{"compound": "brucite MgH2O2", "space_group": "P-3m1", "method": "PBE+D3(BJ)", "unit-cell parameter a [Å]": 3.160, "unit-cell parameter c [Å]": 4.605, "density [g cm⁻³]": 2.431, "mean nearest-neighbour distance [Å]": 1.203, "average interlayer distance d [Å]": 4.605, "expt.": "a = 3.147, c = 4.769 Å (brucite, 299 K, X-ray diffraction), density = 2.36 g/cm³ (brucite)"}
{"compound": "Ca2In", "space_group": "Pnma", "system": "(010) surface, 8.0 Å film", "method": "DFT-PBEsol", "calculated band gap [eV]": 0.0}
{"compound": "ilmenite-type LiNbO₃", "system": "neutral O vacancy (V_O), supercell size: 40 atoms", "method": "DFT-PBEsol", "calculated width of the largest electronic gap close to E_F [eV]": 2.808, "calculated energy gap between occupied and unoccupied states [eV]": 0.900, "expt.": "undoped LiNbO3 (trigonal, R3c): band gap = 4.0 eV"}
{"compound": "AuAg", "space_group": "R-3m", "system": "(11-20) surface, 8.8 Å film", "method": "PBE+rVV10L", "vacuum work function [eV]": 4.6}
{"compound": "In₄As₂NSb", "space_group": "Pm", "method": "PET-MAD-S 1.6 (machine-learned potential)", "Voigt–Reuss–Hill shear modulus [GPa]": 26.38, "Young's modulus E in the Hill approximation [GPa]": 69.23, "Γ-point frequency of the computational cell's topmost phonon branch [1/cm]": 474.3}
{"compound": "Cu₃BrI₂(100) surface", "space_group": "Imm2", "system": "8.5 Å slab", "method": "DFT-PBE", "E_surf [J/m^2]": 0.1}
{"compound": "MgZnO₂", "space_group": "Pmn2₁", "system": "neutral antisite Zn on the Mg sublattice (Zn_Mg), 32-atom cell, μ_i = μ_i(pure element)", "method": "DFT-PBE", "energy of formation [eV]": 2.4}
{"compound": "WP", "system": "(100) film, about 11 Å thick, with C for the outermost P", "method": "revPBE", "D(E) averaged from about 0.2 eV below to about 0.2 eV above E_F [states/eV per atom]": 0.370}
{"compound": "Au₂Ag(010) surface", "space_group": "Immm", "system": "10.2 Å slab", "method": "PW91", "vacuum work function [eV]": 4.7}
{"compound": "Zr₂CS MAX phase", "system": "N incorporated on the C sublattice (N_C), 1 out of 8", "method": "SevenNet-0 (machine-learned potential)", "substitution energy E_sub [eV]": -1.1}
{"compound": "CoPtGeSi", "space_group": "P2₁", "method": "MACE-MPA-0 (machine-learned potential)", "cell volume per atom [Å^3/atom]": 14}
{"compound": "CuBiS₂(100) surface", "space_group": "Pnma", "system": "15.4 Å slab", "method": "DFT-PBEsol", "conduction band minimum below the vacuum level [eV]": 4.2}
{"compound": "HfTi₃Si₄", "space_group": "Pm", "method": "optB88-vdW", "D(E) averaged from about 0.4 eV below to about 0.4 eV above E_F [states/eV per atom]": 0.381}
{"compound": "Cu₃Sn(0001) surface", "space_group": "P6₃/mmc", "system": "6.5 Å slab", "method": "WC", "D(E) averaged from about 0.2 eV below to about 0.2 eV above E_F [states/eV per atom]": 0.444}
{"compound": "hcp Cu(0001) surface", "system": "8.2 Å slab", "method": "DFT-r2SCAN", "E_surf [J/m^2]": 1.6, "expt.": "Cu (Fm-3m): mean surface energy = 1.72 J/m² (polycrystal)"}
{"compound": "NiAgCu₂(100) surface", "space_group": "I4̄m2", "system": "5.5 Å slab", "method": "DFT-r2SCAN", "mean nearest-neighbour distance [Å]": 2.545, "distance between the top and bottom atomic planes of the slab [Å]": 3.987, "minimum atomic pair distance r_min [Å]": 2.513}
{"compound": "Au3Cu", "space_group": "Pm-3m", "system": "(111) surface, 4.6 Å film", "method": "DFT-PBEsol", "vacuum work function [eV]": 5.2}
{"compound": "TiWCN(112̄0) surface", "space_group": "P3m1", "system": "7.2 Å slab", "method": "DFT (LDA)", "E_surf [J/m^2]": 3.5}
{"compound": "AlCl₃", "space_group": "C2/m", "system": "two-dimensional (2D) nanosheet, N = 2 layers", "method": "PET-OMAD-S+D3(BJ) (machine-learned potential)", "energy of cleavage [J/m^2]": 0.3}
{"compound": "gaspéite (NiCO₃)", "method": "PW91", "remark": "not the ground state", "largest on-site spin moment [μB]": 1.641, "expt.": "ordered moment = 1.9 μB (for Ni, at 4.5 K, by neutron diffraction, on a powder)"}
{"compound": "Ba₃GaN₃", "system": "(0001)-oriented film, thickness: approx. 8 Å, indexing: ordered cell, substitution: In for outermost Ga", "method": "DFT-PBEsol", "ionization potential [eV]": 3.1}
{"compound": "SnSi₇", "space_group": "P4̄m2", "system": "Ga incorporated on the Si sublattice (Ga_Si) (site 3 of 4), 1 out of 28", "method": "DFT-r2SCAN", "remark": "doubtful: it includes the strain energy of another functional's geometry", "substitution energy E_sub [eV]": 0.4}
{"compound": "Ni₂AgIn", "space_group": "P6̄m2", "method": "PET-OMat-S (machine-learned potential)", "cell volume per atom [Å^3/atom]": 17}
{"compound": "trigonal PtBi₂(101̄0) surface", "space_group": "P31m", "system": "11.6 Å slab", "method": "DFT-PBE", "E_surf [J/m^2]": 0.6}
{"compound": "InAlN₂(112̄0) surface", "space_group": "P3m1", "system": "5.0 Å slab", "method": "DFT-PBEsol", "calculated lowest direct bandgap [eV]": 0.728, "expt.": "Al0.5In0.5N (alloy, wurtzite, P63mc): optical gap = 2.56 eV (film, sputtered on sapphire, degenerate n-type 10^20-10^21 cm-3, Burstein-Moss shifted)"}
{"compound": "WSeTe", "space_group": "P63mc", "system": "V substituting for W, under -1.5% of biaxial strain in the (0001) plane, 1 in 8", "method": "r2SCAN+rVV10", "remark": "doubtful: it includes the strain energy of another functional's geometry", "substitution energy E_sub [eV]": -0.4}
{"compound": "anti-CdI2-type Ta₂C(101̄0) surface", "system": "13.4 Å slab", "method": "DFT-PBEsol", "E_surf [J/m^2]": 3.9}
{"compound": "PdRu₃(111) surface", "space_group": "Pm3̄m", "system": "8.7 Å slab", "method": "DFT-PBE", "calculated band gap [eV]": 0.0}
{"compound": "ZnAlCrS₄", "space_group": "Imma", "method": "DFT-HSE06", "largest on-site spin moment [μB]": 2.829}
{"compound": "HfSSe", "space_group": "P2/m", "system": "neutral native Hf interstitial (Hfᵢ), 24-atom cell, μ_i = μ_i(pure element)", "method": "DFT (LDA)", "remark": "doubtful: it includes the strain energy of another functional's geometry", "energy of formation [eV]": -1.4}
{"compound": "InBi(100) surface", "space_group": "P4/nmm", "system": "9.9 Å slab", "method": "DFT-PBE", "mean nearest-neighbour distance [Å]": 3.140, "distance between the top and bottom atomic planes of the slab [Å]": 7.314, "minimum atomic pair distance r_min [Å]": 3.124}
{"compound": "6H-SiC", "system": "Sb incorporated on the Si sublattice (Sb_Si) (site 1 of 3), x_Sb = 16.7%", "method": "DFT-PBEsol", "total spin moment m_s of the cell [μB]": 1, "largest on-site spin moment [μB]": 0.749}